Simulation summary

[r2SCAN+rVV10] hexagonal Ni2La2Te in P-6m2, (0001) slab, without spin polarization: E_vac − E_F = 4.77 eV
[r²SCAN] tetragonal Sn2ZrO6 in P4_2/mnm: density = 6.33 g/cm3, ΔE vs. competing phases = 47 meV per atom, energy of cohesion = 5.70 eV/atom
[r2SCAN, from the optical spectrum] 1T-IrTe2: intraband plasma frequency = 5.03 eV; vs experimental value: plasma energy = 4.84 eV (roughly, in the basal plane, at 300 K, by optical reflectance, on a single crystal)
[r2SCAN+U] trigonal Ta2FeBa3O9 in P-3m1: atomic volume = 13.9 A^3/atom
[r²SCAN] orthorhombic Pd5SrGe2 in Immm: bulk modulus = 112 GPa
[phonons alone in PBEsol, at 300 K] orthorhombic ordered TiSn0.5Si1.5 in Pmmn: 300 K mean free path of conduction electrons = 10.3 nm
[self-consistent phonons (a learned potential corrected by r2SCAN, on DFT's structure as the potential relaxed it when warm)] orthorhombic Sn2Ti in Fddd, temperature: 300: static frequency of the softest supercell mode at room temperature from SCPH with an r2SCAN-corrected MLIP = 29 cm⁻¹, lowest static phonon frequency among unit-cell-doubling modes at room temperature from SCPH using an r²SCAN-corrected interatomic potential = 29 cm⁻¹, lowest static optical phonon frequency at Γ (SCPH, r²SCAN-corrected potential, 300 K) = 50 cm⁻¹, anharmonicity measure σ including zero-point motion at room temperature from SCPH with an r2SCAN-corrected potential = 0.21, mean atomic volume at room temperature by SCPH with an r²SCAN-corrected machine-learned force field = 22.67 A^3/atom, F_vib(300 K, SCPH, r2SCAN-corrected MLIP) = -42.0 meV per atom
[r²SCAN] sulvanite-type Cu3VTe4 in P-43m, (211) surface (remark: may be polar): γ_surf = 0.55 J m-2
[r²SCAN] monoclinic BaGeS3 in P2_1/c: ε_∞ = 4.78, frequency of the lowest Γ-point optical mode = 24 cm⁻¹, wavenumber of the highest vibrational mode at the Brillouin zone center with TO–LO splitting = 450 cm⁻¹
[phonons at Γ and the response to a field (r2SCAN)] triclinic FeSi4P4 in P1: ε_s (AMSET input) = 18.0, effective phonon energy for polar optical scattering = 48 meV
[Boltzmann equation in r2SCAN+rVV10] GdSbTe3 in R3m: proportion of κ_L due to wave-like phonon tunnelling at room temperature (Boltzmann equation, r2SCAN) = 3.10 %, mean phonon Γ/ω (r2SCAN, 300 K) = 1.6 %
[r²SCAN] monoclinic OsSm2LiO6 in P2_1/c: density = 8.33 g/cm3, ΔE vs. competing phases = -25 meV per atom